D019 Co3W (P6_3/mmc) by WC -> total magnetic moment per atom 0.15 Bohr magnetons per atom
tetragonal Al5Co4Mn (P4/mmm) by LDA -> total magnetic moment per atom 0.19 Bohr magnetons per atom
(11-20) rhombohedral AlCuF6 surface (R-3), slab thickness = 9.7 Å by r2SCAN -> electron affinity 9.77 eV
(10-10) rhombohedral F6PbZn surface (R-3), slab thickness = 7.6 Å by HSE06 -> electron affinity 7.61 eV
(100) orthorhombic BeS2Zn surface (Pna2_1), slab thickness = 6.2 Å by SCAN+rVV10 -> electron affinity 2.93 eV
Au4InBi (Cmcm) by HISS (remark: doubtful) -> average DOS within approximately ±0.4 eV of the Fermi level 0.308 states/eV per atom
monoclinic Br6InRh (C2) by MACE-MPA-0+D3(BJ) (machine-learned potential) -> lowest zone-centre optic mode frequency (negative when imaginary) 56.19 cm-1
Nb2SbO7F (Cmmm) by HSE06 -> calculated energy gap 3.20 eV
PdSO4 (C2/c), V substituting for S, 1 in 8 by AM05 -> calculated largest energy gap near the Fermi level 1.037 eV, calculated ε(lowest unoccupied) − ε(highest occupied) 0.000 eV
monoclinic Ag2Ba2Se5Th (C2/m), Rb on the Ba site (RbBa), sublattice concentration 1/6 by HSE06 (remark: doubtful: it includes the strain energy of another functional's geometry) -> ΔE_sub 3.37 eV
Ta5Ti3C8 (C2/m), neutral C vacancy (site 3 of 3), 32-atom cell by PBEsol -> average DOS within approximately ±0.4 eV of the Fermi level 0.302 states/eV per atom
tetragonal CCr2LaSi2 (P4/mmm) by PBEsol -> average volume per atom 14.1 Å3/atom
orthorhombic Mg3O8V2 (Cmce), H on the O site (H_O) (site 1 of 3), sublattice concentration 1/16 by MS-PBEl -> total spin moment per cell 1 μB, maximum local spin moment 0.905 μB
CoPt3 (Pm-3m), Li substituting for Pt, 1 in 24 by PBEsol -> average DOS within approximately ±0.4 eV of the Fermi level 1.272 states/eV per atom, degree of spin polarisation around EF -45.12 %, total spin moment per cell 21.2 μB, maximum local spin moment 1.902 μB
tetragonal GaRh4TiZn2 (P4/mmm), neutral vacant Zn site (VZn) (site 2 of 2), 32-atom cell, chemical potentials of the pure elements by PET-OMat-S (machine-learned potential) -> defect formation enthalpy ΔHf 2.33 eV
tetragonal Al2AuZr2 (P4/mbm) by PET-OMat-S (machine-learned potential) -> formation energy from the elements -0.59 eV/atom
Zr3RuRh2 (P-3m1), (10-10) surface, 11.9 Å film by r²SCAN+rVV10+SOC -> work function φ 3.78 eV
rhombohedral O2ScSn (R-3m), neutral vacant Sc site (VSc), periodic cell with 28 atoms by PBEsol -> average DOS within approximately ±0.4 eV of the Fermi level 0.166 states/eV per atom
TiPtAuCu (I-4m2), (100) surface, 11.7 Å film by HSE06 -> work function φ 4.81 eV
Ag2CuSnSe4 (I-4), (100) surface, 11.7 Å film by PBEsol -> average DOS within approximately ±0.2 eV of the Fermi level 0.499 states/eV per atom
tetragonal Co2HfSi2 (I4/mmm), Fe on the Co site (FeCo), sublattice concentration 1/10 by HSE06 -> ΔE_sub 0.90 eV
monoclinic MoS2Se2W (C2/m), two-dimensional (2D) nanosheet, number of layers: 1 by HSEsol (remark: doubtful) -> ionization potential 5.60 eV
(100) tetragonal MgMnPd6 surface (I4mm), slab thickness = 7.8 Å by PBEsol -> total magnetic moment per atom 0.58 Bohr magnetons per atom
(100) tetragonal CeIr2Sn2 surface (P4/nmm), slab thickness = 8.8 Å by LDA -> work function φ 4.39 eV
monoclinic Ge3Sn (Cm), P on the Ge site (PGe) (site 4 of 12), sublattice concentration 1/36 by HSE06 (remark: doubtful: it includes the strain energy of another functional's geometry) -> ΔE_sub 0.72 eV
hexagonal LiO (P-6m2), neutral vacant Li site (VLi) (site 2 of 2), periodic cell with 48 atoms by r²SCAN+D3(BJ) -> calculated largest energy gap near the Fermi level 2.549 eV, calculated ε(lowest unoccupied) − ε(highest occupied) 0.000 eV [experiment: undoped LiO (P63/mmc): optical gap = 3.0 eV (powder, 295 K, UV/Vis diffuse reflectance)]
(010) monoclinic Ca5S4Se surface (C2/m), slab thickness = 8.0 Å by PBEsol -> E_surf 0.95 J/m^2
Mg2Cd2HgTe5 (Imm2), (100) surface, 4.6 Å film by PBEsol -> electron affinity 3.41 eV
monoclinic CdTe5Zn4 (Cm) by r2SCAN -> direction-averaged hole mass mh (harmonic mean) 0.226 m0
Ba3SrN2FBr (Pm) by WC (remark: doubtful: it includes the strain energy of another functional's geometry) -> formation energy from the elements -1.82 eV/atom
(010) monoclinic As2Ga3InP2 surface (Cm), slab thickness = 4.0 Å by r2SCAN -> electron affinity 3.58 eV
(100) tetragonal Ga2Ni5Sb surface (I4/mmm), slab thickness = 3.7 Å by LDA (remark: doubtful: the average over energy may be far from the value at the Fermi level itself, and can even change the other way) -> average DOS within approximately ±0.2 eV of the Fermi level 0.604 states/eV per atom